Calculated properties

We ran PET-OMAD-S (machine-learned potential) on O5WZr (#38) (remark: without LO-TO splitting) and found that its highest zone-center phonon frequency is 902 cm-1.
When AuCuSn2 (#164) is calculated with PBEsol (remark: without LO-TO splitting), the highest zone-center phonon frequency is 210 cm-1.
When ZrTe2 (P-3m1) (+2.25% biaxial strain in the (0001) plane, other dimensions held) is calculated with optB88-vdW (remark: without LO-TO splitting), the highest zone-center phonon frequency is 198 cm-1.
We ran MACE-MPA-0 (machine-learned potential) on As3Cu4Li4P (#38) (remark: without LO-TO splitting) and found that its highest zone-center phonon frequency is 307 cm-1.
Experiment gives unstrained O2Si (P3221) a highest zone-centre phonon of 1157 cm⁻¹ (1.5 K, infrared reflectivity fit). When low quartz (O2Si) (under biaxial strain of +2% in the (0001) plane) is calculated with PBEsol+D3(BJ)-ATM (remark: without LO-TO splitting), the highest zone-center phonon frequency is 1133 cm-1.
Experimentally, unstrained KNbO3 (cubic, Pm-3m) has a highest zone-centre phonon of 826 cm⁻¹ (710 K, LO3 mode, IR reflectance). When KNbO3 (Pm-3m) (+1% biaxial strain in the (001) plane) is calculated with PBE (remark: without LO-TO splitting), the highest zone-center phonon frequency is 466 cm-1.
When Ba2OBr2 (Ibam) (on the lattice of Ba2OI2) is calculated with LDA (remark: without LO-TO splitting), the highest zone-center phonon frequency is 389 cm-1.
In the lab, unstrained ZnS (F-43m) shows a highest zone-centre phonon of 277 cm⁻¹ (Raman scattering at room temperature). We ran PET-OMAD-S+D3(BJ) (machine-learned potential) on zinc-blende ZnS (F-43m) (+1% biaxial strain in the (111) plane) (remark: without LO-TO splitting) and found that its highest zone-center phonon frequency is 288 cm-1.
Experiment gives unstrained O3SrTi (cubic perovskite, Pm-3m) a highest zone-centre phonon of 544 cm⁻¹ (single crystal, 300 K, infrared ellipsometry). We ran r²SCAN on O3SrTi (#99) (under biaxial strain of -0.8% in the (001) plane) (remark: without LO-TO splitting) and found that its highest zone-center phonon frequency is 560 cm-1.
We ran SevenNet-l3i5 (machine-learned potential) on cubic K3Sb (#225) (remark: without LO-TO splitting) and found that its highest zone-center phonon frequency is 117 cm-1.
We ran MACE-MPA-0+D3(BJ) (machine-learned potential) on BiGaIn2O6 (#146) (remark: without LO-TO splitting) and found that its highest zone-center phonon frequency is 608 cm-1.
When CGe3 (#115) is calculated with vdW-DF (remark: without LO-TO splitting), the highest zone-center phonon frequency is 502 cm-1.
When RuTa2W (#123) is calculated with PET-OMat-S (machine-learned potential) (remark: without LO-TO splitting), the highest zone-center phonon frequency is 205 cm-1.
When CdHg2SeTe2 (#156) (+1.8% shear deformation between [1-100] and [11-20]) is calculated with Stillinger-Weber (force field) (remark: without LO-TO splitting), the highest zone-center phonon frequency is 238 cm-1.
We ran PBEsol on Ag2LaLi (#123) (remark: without LO-TO splitting) and found that its highest zone-center phonon frequency is 233 cm-1.
When AgAl2Co (#123) is calculated with MACE-MPA-0 (machine-learned potential) (remark: not the ground state; without LO-TO splitting), the highest zone-center phonon frequency is 345 cm-1.